At the PBEsol level, ordered Ta₀.₅Nb₀.₅C (Imm2) shows a formation energy of -0.23 eV per atom.
At the SevenNet-0 (machine-learned potential) level, Sc₄InB₂N₇ (Cm) (ε_biax = +0.5% in the (001) plane) shows an energy relative to the unstrained cell of 0.390 meV/atom and a mean in-plane stress, positive in tension of 1.040 GPa.
According to PBE, GaAlO₃ (Cm) ((010) biaxial strain, ε_∥ = -3%, ε_⊥ = 0) has a mean electron effective mass of 0.33 electron masses.
At the PBE level, an atomically thin sheet of AlVS₄ shows a work function of 5.95 eV.
According to LDA, ordered Zr₀.₇₅Ti₀.₂₅N (Pmmm) has a density of states within about 0.2 eV of the Fermi level of 0.373 states/eV per atom.
According to r2SCAN, Ge₂C (I4̄m2) (remark: doubtful) has a density of states within about 0.2 eV of the Fermi level of 0.020 states/eV per atom.
According to PBE, ZrTiN2 (R-3m) (-2.4% biaxial strain in the (0001) plane) has a volume of 10.6 Å³ per atom.
At the PBE+U level, ferrous oxide (I4̄m2) shows a largest spin moment on one atom of 3.347 μB. In experiments on FeO (Fm-3m), the ordered moment is 4.03 μB (for Fe, for the composition Fe₀.₉₉O, at 8 K, by neutron diffraction, on a powder).
According to PBEsol, ordered ZnS₀.₅Te₀.₅ (R3m) has an elastic constant C33 of 115.3 GPa, an elastic constant C44 of 23.20 GPa, a Poisson's ratio (Hill average) of 0.302, a longitudinal speed of sound in a polycrystal of 4.324 km/s, a transverse speed of sound in a polycrystal of 2.301 km/s and an elastic Debye temperature of 267.4 K.
According to LDA, Ac₂ZnSn (Fm3̄m) has a formation energy of -0.44 eV per atom.
At the LDA level, cubic perovskite CsCaF3 (Pm-3m) (remark: without LO-TO splitting) shows a highest zone-center phonon frequency of 411 cm⁻¹.
According to PET-OMat-S (machine-learned potential), ZrTiVN₃ (P3m1) has a lowest optical phonon at the zone centre (negative if imaginary) of 139.5 cm⁻¹.
At the HSEsol level, an atomically thin sheet of gallium(III) chloride shows a calculated smallest direct gap of 5.498 eV.
At the PET-OMat-S (machine-learned potential) level, CoNi₃Ge₂Si₂ (Pm) (remark: without LO-TO splitting) shows a highest zone-center phonon frequency of 384 cm⁻¹.
According to revTPSS, NbWAl₁₀ (P312) (ε_biax = -1.5% in the (0001) plane) (remark: doubtful) has a density of states within about 0.4 eV of the Fermi level of 0.301 states/eV per atom.
According to PBE, ordered W₀.₅Mo₀.₅N (Pmc2₁) (ε_biax = +1.5% in the (100) plane) has a density of states within about 0.2 eV of the Fermi level of 0.413 states/eV per atom.
According to PBE, Pb4Zn2SeTe5 (Pm) (+1% uniaxial strain along [100], other dimensions held) (remark: doubtful) has a mean electron effective mass of 0.35 electron masses.
At the BLYP level, La₂FeAlO₆ (P4/mmm) (external pressure of 20 GPa) (remark: doubtful) shows a largest spin moment on one atom of 1.363 μB.
According to SevenNet-0 (machine-learned potential), Mg₂GeSiN₄ (Pc) has a volume of 11.4 Å³ per atom.
At the PBE level, BaCaYBiO₆ (F4̄3m) shows a density of 6.008 g/cm³, a mean distance to the nearest neighbour of 2.292 Å, a lattice constant a of 8.580 Å and a mean distance from the Bi site to its 6 nearest neighbours of 2.094 Å.
According to PBEsol, SiAl5 (C2/m) (remark: doubtful) has a density of states within about 0.2 eV of the Fermi level of 0.380 states/eV per atom.
According to PBE, ScInO3 (R32) (+3% biaxial strain in the (0001) plane) (remark: doubtful) has a hole mass (harmonic mean over directions) of 2.859 m_e.
According to LDA, ordered Si₀.₅Sn₀.₅ (C2/c) has a volume of 23.3 Å³ per atom.
At the HSE06@PBE level, Y₂GeSiO₇ (Pm) shows a calculated band gap of 5.96 eV.
At the GW (G₀W₀@PBE) level, In₂GaP₂As (Imm2) shows a calculated smallest direct gap of 0.746 eV.
At the PBEsol level, Fe₂Co₄InGe (R3̄m) shows a net magnetic moment of 1.34 μB per atom.
According to SCAN, CoCuAl (F4̄3m) (ε_biax = +1.5% in the (111) plane) has a calculated band gap of 0.00 eV.
At the rSCAN level, NbMo₂ (P3̄m1) (ε_biax = +2.4% in the (0001) plane) (remark: doubtful) shows a mean Fermi velocity of 7.493 10⁵ m/s.
According to MACE-MPA-0 (machine-learned potential), Y₂ScTaO₇ (Cmmm) has a bulk modulus of 152 GPa.
At the PBE level, Ag2PbO2 (C2/c) (-3% uniaxial strain along [100], other dimensions held) shows a calculated smallest direct gap of 1.579 eV.
According to rev-vdW-DF2, Sn3SSe5 (P3m1) has a volume of 25.7 Å³ per atom.
At the HSE06@PBE level, hexagonal CdH₂O₂ (uniaxial strain ε = +3% along [112̄0]) shows a calculated band gap of 3.22 eV. In the lab, CdH2O2 (P-3m1) shows a band gap of 4.45 eV (nanostructure, 40 nm, optical absorption).